{"formula": "thallium strontium zinc sulfide (Tl₂SrZn₂S₄)", "sg": "C2/m", "xc": "DFT (PBEsol)", "bulk modulus B [GPa]": 30}
{"formula": "Zr₁₂In₂SnBi intermetallic", "sg": "Fm3̄", "xc": "DFT (PBEsol)", "remark": "doubtful: the average over energy may be far from the value at the Fermi level itself, and can even change the other way", "electronic density of states near the Fermi level (within about 0.4 eV) [states/eV per atom]": 1.221}
{"formula": "Fe₉Al₂Pt intermetallic", "sg": "P3̄m1", "xc": "MACE-MPA-0 (machine-learned potential)", "ΔE_f [eV atom⁻¹]": -0.12}
{"formula": "rock-salt hafnium(III) nitride", "case": "+1.2% uniaxial deformation along [111]", "xc": "WC", "volume per atom [A^3/atom]": 11.5, "observed": "unstrained HfN (Fm-3m): volume = 11.53 Å³/atom (diffraction)"}
{"formula": "InGa₃N₂As₂", "sg": "R3m", "case": "at p = 8 GPa", "xc": "BEEF-vdW", "remark": "doubtful: the cell's symmetry or starting geometry may have kept it from a lower structure", "volume per atom [A^3/atom]": 17.3}
{"formula": "CoNi3", "sg": "P-6m2", "xc": "DFT-LDA", "⟨v_F⟩ [10⁵ m/s]": 2.511, "spin polarisation of the electronic states near the Fermi level [%]": -76.07, "largest single-site spin moment (m_max) [μ_B]": 1.634, "observed": "CoNi3 (Fm-3m): ordered moment = 1.9 μB (for Co, neutron diffraction)"}
{"formula": "MnFe₂Pb₃ intermetallic", "sg": "Cmmm", "xc": "DFT (PBEsol)", "min. optical phonon freq. at Γ (imag. as negative) [1/cm]": 58.36}
{"formula": "Te₃Se₄", "sg": "C2/m", "case": "at p = 4.5 GPa", "xc": "vdW-DF3-opt2", "remark": "doubtful: it relaxed to a cell whose proportions differ from the given one's by over 8%", "electronic density of states near the Fermi level (within about 0.2 eV) [states/eV per atom]": 0.439}
{"formula": "K2Ga2As3", "sg": "P21/c", "xc": "DFT-LDA", "CBM effective mass [m0]": 0.13}
{"formula": "Cd2HgZnS4", "sg": "Cm", "xc": "MACE-MPA-0 (machine-learned potential)", "Hill shear modulus [GPa]": 17.85, "VRH-averaged elastic modulus E [GPa]": 48.19, "Poisson's ratio ν_H in the Hill approximation": 0.349, "longitudinal sound velocity v_l (polycrystalline) [km s⁻¹]": 3.860, "speed of sound (shear waves, polycrystal) [km s⁻¹]": 1.857, "elastic-constant Debye temperature T_D [K]": 213.1}
{"formula": "ScPb intermetallic", "sg": "Pnma", "xc": "HSE06 hybrid DFT", "ΔE_f [eV atom⁻¹]": -0.41}
{"formula": "Zr2NiAu", "sg": "Pmc21", "xc": "r2SCAN meta-GGA", "volume per atom [A^3/atom]": 18.6}
{"formula": "YRu₂Zn₃ intermetallic", "sg": "P6/mmm", "xc": "HSE06 hybrid DFT", "volume per atom [A^3/atom]": 16.5}
{"formula": "calcium zinc oxide (Ca₄ZnO₅)", "sg": "I4", "case": "biaxially strained by +1% in the (001) plane", "xc": "rigid-ion Morse (force field)", "volume per atom [A^3/atom]": 13.0}
{"formula": "cobalt nickel silicide (CoNi₅Si₃)", "sg": "Amm2", "xc": "MACE-MPA-0 (machine-learned potential)", "min. optical phonon freq. at Γ (imag. as negative) [1/cm]": 133.6}
{"formula": "chromium platinum phosphide (CrPt₅P)", "sg": "P4/mmm", "xc": "OFR2", "calculated band gap [eV]": 0.00}
{"formula": "Ta₂HfSiC₄", "sg": "P3m1", "xc": "PET-OMat-S (machine-learned potential)", "Hill shear modulus [GPa]": 60.58, "VRH-averaged elastic modulus E [GPa]": 163.6, "c11 [GPa]": 277.3, "c12 [GPa]": 126.2, "c13 [GPa]": 149.4, "c33 [GPa]": 235.6}
{"formula": "cesium rubidium manganese fluoride (CsRbMnF₅)", "sg": "Pmmm", "xc": "vdW-DF2", "largest single-site spin moment (m_max) [μ_B]": 3.597}
{"formula": "Sn4SiCGe4", "sg": "P1", "case": "+0.5% biaxial strain in the (001) plane", "xc": "r2SCAN meta-GGA", "lattice parameter a [Å]": 5.814, "cell parameter along the b axis [Å]": 7.024, "lattice constant c [Å]": 7.054, "calculated density [g cm⁻³]": 5.554, "average nearest-neighbour interatomic distance [Å]": 2.312, "min. Ge–1NN distance [Å]": 2.422}
{"formula": "HfPt₂Se₅Te", "sg": "P3m1", "xc": "DFT-LDA", "electronic density of states near the Fermi level (within about 0.2 eV) [states/eV per atom]": 0.168}
{"formula": "Ga₂Al₂N₃Sb", "sg": "Cm", "xc": "DFT (PBEsol)", "volume per atom [A^3/atom]": 16.7}
{"formula": "B2 CoFe", "sg": "Pm-3m", "case": "+1.6% uniaxial strain along [001]", "xc": "r2SCAN meta-GGA", "volume per atom [A^3/atom]": 11.5, "observed": "unstrained CoFe (Pm-3m): volume = 11.66 Å³/atom (diffraction)"}
{"formula": "Rb₂MgPo₂", "sg": "Ibam", "xc": "N12", "harmonic average of the effective mass of holes over crystal directions [m0]": 1.317}
{"formula": "lead cadmium tin selenide (Pb₂CdSnSe₄)", "sg": "P3m1", "case": "lattice fixed to that of Pb₂CdZnSe₄", "xc": "optPBE-vdW", "calculated band gap [eV]": 0.61}
{"formula": "face-centered cubic argon", "case": "at p = 1.5 GPa", "xc": "rVV10", "volume per atom [A^3/atom]": 29.1}
{"formula": "C₁₀H₂₄Cu₂N₄O₈", "sg": "P1̄", "xc": "r²SCAN+D4", "remark": "not the ground state; doubtful", "harmonic average of the effective mass of holes over crystal directions [m0]": 3.517}
{"formula": "C₁₀H₄Cl₂N₄Se₄", "sg": "P2₁/c", "case": "lattice fixed to that of C₁₀H₄Cl₂N₄S₄", "xc": "rVV10", "harmonic average of the effective mass of holes over crystal directions [m0]": 1.613}
{"formula": "ZrHf₂Zn₃ intermetallic", "sg": "P4/mmm", "case": "lattice fixed to that of ZrTi₂Zn₃", "xc": "r2SCAN meta-GGA", "electronic density of states near the Fermi level (within about 0.2 eV) [states/eV per atom]": 0.184}
{"formula": "ordered Cs₀.₅K₁.₅S", "sg": "P4̄m2", "case": "lattice fixed to that of CsRb₃S₂", "xc": "r2SCAN meta-GGA", "elastic-constant Debye temperature T_D [K]": 151.4}
{"formula": "cadmium cobalt vanadium oxide (CdCo₃V₄O₁₂)", "sg": "Im3̄", "xc": "r2SCAN meta-GGA", "net magnetization [Bohr magnetons per atom]": 0.65}
{"formula": "Sb₂Ga₂Se₃Te₃", "sg": "P2/m", "xc": "rev-vdW-DF2", "electronic density of states near the Fermi level (within about 0.2 eV) [states/eV per atom]": 0.357}
{"formula": "BaCa2ScO4F", "sg": "I4/mcm", "xc": "HSE06 hybrid DFT", "calculated density [g cm⁻³]": 4.373, "average nearest-neighbour interatomic distance [Å]": 2.202, "lattice parameter a [Å]": 6.741, "lattice constant c [Å]": 11.54, "mean Sc-site bond distance (CN = 4) [Å]": 1.967}